Simulation summary

Bi2W3O12 in P21/c by DFT-HSE06 → mean atomic volume 14.3 Å3/atom
MgCu2Si in Fm-3m by DFT-r2SCAN → calculated band gap Eg 0.00 eV
zinc-blende MgTe by r2SCAN+rVV10 → aa component of the lattice thermal conductivity tensor at 300 K (BTE with r2SCAN force constants) 15.24 W/(m K), κph(300 K) parallel to b from the Peierls–Boltzmann equation at the r²SCAN level 15.24 W/(m K), lattice thermal conductivity along the c axis at 300 K (BTE, r2SCAN) 15.24 W/(m K), MFP below which phonons contribute 50% of κ_lat at 300 K (r²SCAN, BTE) 122.5 nm, mean κ_lat at 300 K with no phonon–isotope scattering (r2SCAN phonon BTE) 16.00 W/(m K), four-phonon (4ph) share of scattering among the phonons responsible for heat transport at 300 K from the Peierls–Boltzmann equation in r2SCAN 19.0 %
AgZn2InTe4 in I-4, temperature: 300 by r2SCAN+rVV10 → lattice thermal conductivity along the c axis at 300 K (BTE, r2SCAN) 3.54 W/(m K)
ZnAl10O16 in R3m by DD-r2SCANH with spin-orbit coupling → calculated band gap Eg 8.44 eV
SrAg2GeS4 in I222 by DFT-HSE06 → calculated minimum direct band gap 1.65 eV
Ta3Ni7 in P-1 by r2SCAN+rVV10 → net magnetization 0.00 μB per atom
Lu2GeTe in R-3m by DFT-r2SCAN → mean atomic volume 25.9 Å3/atom
LiCdCl3 in Pnma by the Bethe-Salpeter equation (on r2SCAN's bands) → S1 exciton binding energy (BSE) 0.804 eV, first bright exciton energy above S1 0.000 meV, splitting between the lowest singlet and the first non-dark singlet 0.000 meV, total oscillator strength of the lowest bright exciton 0.63 per nm³, polarization-maximized oscillator strength of the lowest bright excitonic transition 1.9 per nm³, E(S1) − E(T1) 191.5 meV
L10 NiPt(101) slab in P4/mmm by r2SCAN+rVV10 → specific surface energy 2.15 J/m2
Sr2Ga(201) slab in C2/m by r2SCAN+rVV10 → specific surface energy 0.51 J/m2
Ga2GeTe in I-42d by HSE06 with spin-orbit coupling → offset of the lowest direct bandgap above the fundamental bandgap (HSE06 hybrid functional with spin–orbit interaction) 0.00 eV, SOC-induced band gap narrowing (HSE06) 0.19 eV
V3Te4 in C2/m by r2SCAN, quasi-harmonic to first order → r2SCAN-calculated average linear thermal expansivity at T = 300 K 16.4 ppm/°C, mean linear CTE (300–1000 K, r2SCAN) 17.1 ppm/°C, r2SCAN Grüneisen parameter γ at 300 K 1.68, r2SCAN thermal pressure coefficient at 300 K 2.76 MPa/K
chalcopyrite ZnSnP2 in I-42d by Boltzmann equation in r2SCAN → off-diagonal share of the lattice thermal conductivity at 300 K from r2SCAN Boltzmann transport 0.45 %, ratio of maximum to minimum directional lattice thermal conductivity at 300 K from the Boltzmann transport equation with the r2SCAN functional 1.03, smallest eigenvalue of the κL tensor at 300 K (r2SCAN-BTE) 38.09 W/(m K), mean fractional phonon linewidth at T = 300 K from r²SCAN Boltzmann transport calculations 0.36 %, lattice thermal conductivity (κxx + κyy + κzz)/3 at 300 K in r2SCAN 38.44 W/(m K); vs lab value: thermal conductivity 4.2 W/(m K) (polycrystal, 300 K, flash thermal diffusivity)
FeNiAs in Pm by DFT-r2SCAN → net magnetization 0.00 μB per atom
As4S4(11-2) slab in C2/c by r2SCAN+rVV10 → specific surface energy 0.18 J/m2
LiGaSi2O6 clinopyroxene in C2/c by r2SCAN+rVV10 → formation energy from the elements -2.76 eV/atom
NiSb2O4 in P42/mbc by r2SCAN+U+rVV10 → net magnetization 0.00 μB per atom
rock-salt TiN by phonons alone in r2SCAN, at 300 K → electronic mean free path ℓ at T = 300 K from r²SCAN, with any spin–orbit coupling correction included 3.8 nm, phonon-limited electrical resistivity at 300 K (r2SCAN, including any spin-orbit correction) 16.48 μΩ cm
La3AlO in Pm-3m by phonons alone in r2SCAN, at 300 K → electronic mean free path ℓ at T = 300 K from r²SCAN, with any spin–orbit coupling correction included 7.9 nm, phonon contribution to the electrical resistivity at 300 K 24.58 μΩ cm
Mg2GeO4 in Imma by Boltzmann equation in r2SCAN → wave-like tunneling fraction of the lattice thermal conductivity at 300 K calculated with r2SCAN 3.82 %, ratio of maximum to minimum directional lattice thermal conductivity at 300 K from the Boltzmann transport equation with the r2SCAN functional 1.21, smallest eigenvalue of the κL tensor at 300 K (r2SCAN-BTE) 19.07 W/(m K), mean phonon Γ/ω (r2SCAN, 300 K) 1.0 %, BTE-calculated mean phonon thermal conductivity κph at 300 K using the r²SCAN functional 20.53 W/(m K)
BaZnSn3(100) slab in I4mm by DFT-r2SCAN → work function φ 3.67 eV
MgAl2Si2 in P-3m1 by optB86b-vdW → net magnetization 0.00 μB per atom
Mn(BF4)F in C2/c by r2SCAN+U → incompressibility 25 GPa
Sc3NbO in Pm-3m by DFT-r2SCAN → net magnetization 0.21 μB per atom
BaSr2(PO4)2 in R-3m by a calculation of effective masses (r2SCAN on HSE06's structure, without spin-orbit coupling) → abs(Ec↑ − Ec↓) 0.00 eV, energy of the next band above the CBM at the same k-point, relative to the CBM 0.43 eV, minimum VB1–VB2 splitting over states near the VBM 0.00 eV, hole effective mass in the lightest direction 2.89 m_e, hole effective mass in the heaviest direction 6.26 m_e, absolute VBM offset between spin channels 0.00 eV
AsTeSe2 in P1 by DFT-r2SCAN → electron band mass 1.24 m_e
Sc2CoAl4Si2 in I4/mmm by DFT-r2SCAN → mean atomic volume 16.4 Å3/atom
InAsSe in Pnma by DFT-HSE06 → calculated band gap Eg 1.18 eV
double perovskite La2MgTiO6(111) slab by DFT-r2SCAN (remark: perhaps lowered by a distortion) → specific surface energy 1.21 J/m2
NaNdW2O8 in I-4 by DFT-r2SCAN → mean atomic volume 13.4 Å3/atom
Mg2SeS in P-4m2 by AMSET without the carriers' screening of phonons (r2SCAN's bands fitted to HSE06's, with spin-orbit coupling) → AMSET-calculated electron mobility μe at 900 K 24 cm²/(V s), (S²σ)_max (n-type, T = 900 K, AMSET) 4.4 μW/(cm K²), AMSET-predicted Seebeck coefficient α at 900 K for 10¹⁹ cm⁻³ electron doping -275 μV K⁻¹, zT_max (n-type, 900 K, assumed κ_lat) 0.27, AMSET electron mobility along the second-best axis at 900 K 24 cm²/(V s), polar optical phonon scattering rate of electrons in the pure crystal at 900 K 236.1 per ps